First-principles data

At the PBEsol level, Al₂Cu₈PtCo₃ (Pm, no. 6) shows a magnetic moment of 0.33 μB per atom.
At the HSE06 level, Al₂Pd (Fm-3m, no. 225) (remark: doubtful) shows a density of states within about 0.4 eV of the Fermi level of 0.285 states/eV per atom.
At the PBEsol level, the (10-10) surface of LaAg3Zn2 (P63/mmc) (3.9 Å film) shows a density of states within about 0.2 eV of the Fermi level of 0.619 states/eV per atom.
According to PBEsol, Al₄NiCoRu₂ (P4/mmm, no. 123) has a lattice constant a of 4.115 Å and a lattice constant c of 5.829 Å.
According to HSE06, a (10-10)-cut slab of GaRhLa (around 12 Å in thickness, indices relative to the ordered structure's axes) has a work function of 2.56 eV.
According to PBEsol, AgAu3Hg4SeS3 (P1) has a density of 9.614 g/cm³, a mean distance to the nearest neighbour of 2.376 Å, a lattice constant a of 6.255 Å, a lattice constant b of 7.036 Å, a lattice constant c of 7.176 Å and a mean distance from S to its 3 nearest neighbours of 2.361 Å.
According to HSE06, the In(Ba)[0] defect (site 2 of 2) in WIn₂Ba₃O₉ (P-3m1, no. 164) (vs. pure elements, 45 atoms/cell) (remark: doubtful: it includes the strain energy of another functional's geometry) has a formation energy of 5.03 eV.
According to r2SCAN+rVV10, the Vac(Ni)[0] defect in CuNi₄Zr (F-43m, no. 216) (vs. pure elements, 24 atoms/cell) has a formation energy of 1.79 eV.
At the MACE-MPA-0 (machine-learned potential) level, the (110) face of alpha-lithium oxide (8.1 Å slab) shows a surface energy of 0.88 J/m².
According to r²SCAN, the Mo(Ta) defect (site 2 of 3) in Ta₅TiC₃ (R3, no. 146) (substituted fraction x = 1/20) has a substitution energy of 0.71 eV.
According to PBEsol, Ta4FeCo (I422) has a lowest optical phonon at the zone centre (negative if imaginary) of 92.50 cm⁻¹.
At the r²SCAN level, the (10-10) face of Y₃CBi (P6₃/mmc, no. 194) (5.8 Å slab) shows a computed band gap of 0.00 eV.
At the PBEsol level, the Va(V)[0] defect in VTiSi₄ (C2/m, no. 12) (36-atom simulation cell) (remark: doubtful: it relaxed to a cell whose proportions differ from the given one's by over 8%) shows a density of states within about 0.4 eV of the Fermi level of 0.397 states/eV per atom.
According to DD-r2SCANH, the Ti(Al) defect in chalcopyrite silver aluminum telluride (doped with 25% titanium) has a computed widest gap near the Fermi level of 1.560 eV, a computed gap between filled and empty levels of 1.560 eV, a net spin moment of the cell of 1 μB and a largest spin moment on one atom of 0.945 μB. As measured, undoped AgAlTe2 (I-42d) has a band gap of 2.27 eV (300 K, room-temperature measurement quoted from Tell et al.).
According to SevenNet-0 (machine-learned potential), the Hf(Mo) defect (next to 6 Mo, 4 Nb and 4 Ti) in Mo₃NbTi₂ (C2, no. 5) (substituted fraction x = 1/12) has a substitution energy of 0.49 eV.
According to HSE06, the (11-20) face of KCs₄H₅ (R-3m, no. 166) (8.6 Å slab) has a distance between the film's outermost nuclei of 6.782 Å and a shortest distance between two atoms of 2.672 Å.
According to PBEsol, the (100) face of Ga₄NAs₂Sb (I-42m, no. 121) (11.0 Å slab) has a surface energy of 0.95 J/m².
According to PBEsol, the Vac(Ag)[0] defect (site 1 of 3) in Ag₃Mg (C2/m, no. 12) (32-atom simulation cell) has a density of states within about 0.4 eV of the Fermi level of 0.263 states/eV per atom.
At the r²SCAN level, the Al(Mg) defect in GaPd₂Mg (Fm-3m, no. 225) (substituted fraction x = 1/8) shows a density of states within about 0.4 eV of the Fermi level of 0.374 states/eV per atom.
At the PBEsol level, the (100) face of magnesium telluride (P4₂/mnm, no. 136) (15.5 Å slab) shows an electron affinity of 3.76 eV.
According to HSE06, Cs₂SeF₄Cl₂ (I4/m, no. 87) has a computed widest gap near the Fermi level of 3.948 eV and a computed gap between filled and empty levels of 3.948 eV.
According to r²SCAN, the (110) face of In₂K₃Br₅ (I4/mmm, no. 139) (6.5 Å slab) has an electron affinity of 1.69 eV.
According to HSEsol, Ca2CuAu (Cmmm) has a volume of 22.8 Å³ per atom.
According to LC-ωPBE, the Zn(Hg) defect (site 2 of 3) in HgCdSeTe (P1, no. 1) (substituted fraction x = 1/9) has a computed widest gap near the Fermi level of 5.188 eV and a computed gap between filled and empty levels of 5.188 eV.